Computed values

SrZn2Sb2 (P-3m1)
functional: r2SCAN
V/N: 27 Å³/atom
expt.: volume 27.06 Å³/atom (diffraction)

rock-salt ZrN (Fm-3m)
functional: PBEsol
a-axis length: 4.555 Å
theoretical density: 7.397 g cm⁻³
average nearest-neighbor distance: 2.277 Å
average nearest-neighbor distance around N (CN = 6): 2.277 Å
expt.: a = 4.567 Å (NaCl type), density 7290 kg/m³, or 7.29 g/cm³ (theoretical pore-free density)

orthorhombic In3 P1 Sb2 (Imm2)
functional: LDA
ΘD (elastic): 226.7 K

fluorite CdF2, +0.8% equibiaxial strain in (001)
functional: PBEsol
lowest ω_opt(Γ) (< 0 if imaginary): 210.0 cm-1
average κL at 300 K: 3.426 W/mK
κL (⊥ c, 300 K): 3.411 W/mK
orientation-averaged phonon thermal conductivity at 300 K for isotopically pure material: 3.433 W/mK
expt.: unstrained CdF2 (Fm-3m): thermal conductivity 4.4 W/(m K) (300 K, steady-state longitudinal heat flow), thermal conductivity 4.3 W/(m K) (300 K)

TiMoC (P3m1)
functional: PBEsol
lowest ω_opt(Γ) (< 0 if imaginary): 179.7 cm-1

zinc-blende AlAs (F-43m)
functional: r2SCAN
V/N: 23 Å³/atom
expt.: volume 22.67 Å³/atom (diffraction)

ε-HfH2 (I4/mmm), +0.8% equibiaxial strain in (001)
functional: PET-MAD-S 1.6 (machine-learned potential)
remark: doubtful: it relaxed to a cell whose proportions differ from the given one's by over 8%
elastic strain energy: 0.440 meV per atom
mean biaxial stress (tension positive): 1.109 GPa

B11 ZrAg (P4/nmm), at 12 GPa
functional: MEAM (force field)
V/N: 18 Å³/atom
expt.: ZrAg (P4/nmm) at ambient pressure: volume 19.85 Å³/atom (diffraction)

trigonal C1 Nb1 Si1 W1 (P3m1)
functional: WC
ΔEf: -0.2 eV atom⁻¹

tetragonal Na1 Sb1 Zn1 (P4/nmm), +2% equibiaxial strain in (001)
functional: PBE
average DOS within approximately ±0.2 eV of the Fermi level: 0.130 states/eV per atom

CuZnO2 (I-42d)
functional: r2SCAN
average DOS within approximately ±0.2 eV of the Fermi level: 0.479 states/eV per atom
spin polarisation of the electronic states near the Fermi level: -93.11 %
maximum site-projected spin moment: 0.607 μB

NbAl (I41/amd)
functional: PET-OMAD-S (machine-learned potential)
compression modulus: 134 GPa

rhombohedral ordered Sc0.5In0.5N (R-3m)
functional: PET-OMat-S (machine-learned potential)
G_VRH: 107.1 GPa
Young's modulus (Voigt–Reuss–Hill average): 267.6 GPa
single-crystal elastic constant C11: 344.9 GPa
single-crystal elastic constant C12: 104.8 GPa
single-crystal elastic constant C13: 89.62 GPa
single-crystal elastic constant C33: 344.6 GPa

hcp Sc (P63/mmc)
functional: r2SCAN
(ρλ)_ab: 14.90 10⁻¹⁶ Ω m²
bulk resistivity × MFP, c direction: 5.106 10⁻¹⁶ Ω m²

hexagonal Mg1 Na5 (P-62m)
functional: PET-OMAD-S (machine-learned potential)
G_VRH: 4.01 GPa
Young's modulus (Voigt–Reuss–Hill average): 10.64 GPa
frequency of the highest optical mode at Γ in the computed cell: 151.7 cm-1
alloy formation energy referenced to the P63/mmc phases of sodium and magnesium: 57.79 meV per atom
polycrystalline Poisson's ratio ν (Hill average): 0.326
isotropic aggregate VP: 3.646 km s⁻¹

zinc-blende BP (F-43m), at 20 GPa
functional: PBEsol
single-crystal elastic constant C44: 220.0 GPa
polycrystalline Poisson's ratio ν (Hill average): 0.194
isotropic aggregate VP: 12.12 km s⁻¹
vt (polycrystal): 7.465 km s⁻¹
ΘD (elastic): 1121 K
expt.: BP (F-43m) at ambient pressure: Poisson's ratio 0.19, Debye temperature 985 K; BP (zincblende, F-43m) at ambient pressure: C44 160 GPa (298 K, Brillouin scattering)